## orthorhombic Sb2SeS2 (Pnma), carriers: electrons
HSE06 with spin-orbit coupling where it matters, at 300 K results
density of states effective mass for electrons mde with the HSE06 hybrid functional: 0.94 m_e

## K2SrBeI4Br2 (C2/c)
DFT-HSE06 results
calculated minimum direct band gap: 4.84 eV
calculated electronic band gap Eg with SOC included: 4.59 eV

## chalcopyrite MgSiAs2
DFT-HSE06 results
calculated band gap Eg: 1.82 eV
measured: band gap 1.83 eV

## BN (P-6m2)
DFT-r2SCAN results
volumetric mass density: 2.22 g/cm3
energy relative to competing phases: -1220 meV atom⁻¹
atomisation energy per atom: 6.87 eV atom⁻¹
measured: BN (phase not stated): density 2.25 g/cm³ (ceramic, 0 to 5% porosity), cohesive energy 314.6 kcal/mol

## Zr3Ag (Pm-3m), (221) surface
r²SCAN+rVV10 results
surface energy γ: 1.90 J m⁻²

## cuspidine-type Gd4Ga2O9
DFT-r2SCAN results
volumetric mass density: 6.98 g/cm3
energy relative to competing phases: 27 meV atom⁻¹
atomisation energy per atom: 6.35 eV atom⁻¹

## monoclinic AgCuSb2S4 (P21/m)
HSE06 with spin-orbit coupling results
difference between the direct and fundamental band gaps (HSE06+SOC): 0.02 eV
HSE06 band gap reduction due to spin-orbit coupling: 0.03 eV

## cubic Y6Al2C (Fm-3m)
DFT-r2SCAN results
magnetic moment: 0.00 μB per atom

## hexagonal Ca2Cu9Au (P-6m2), (10-10) surface, alternate slab termination
DFT-r2SCAN results
surface energy γ: 1.23 J m⁻²

## monoclinic K2HgZn2GeTe6 (C2/c), (112) surface
r²SCAN+rVV10 results
surface energy γ: 0.31 J m⁻²

## orthorhombic IrIn2 (Fddd)
r²SCAN, for the best-conducting or the mean polarisation results
remark: above a zero of ε1 at 2.33 eV that is too damped to count
Epl of the lowest plasmon mode (best-conducting or average polarization): 13.08 eV

## PbBi4Ta2O11Te (Pmc21), (100) surface
DFT-r2SCAN results
IP: 5.54 eV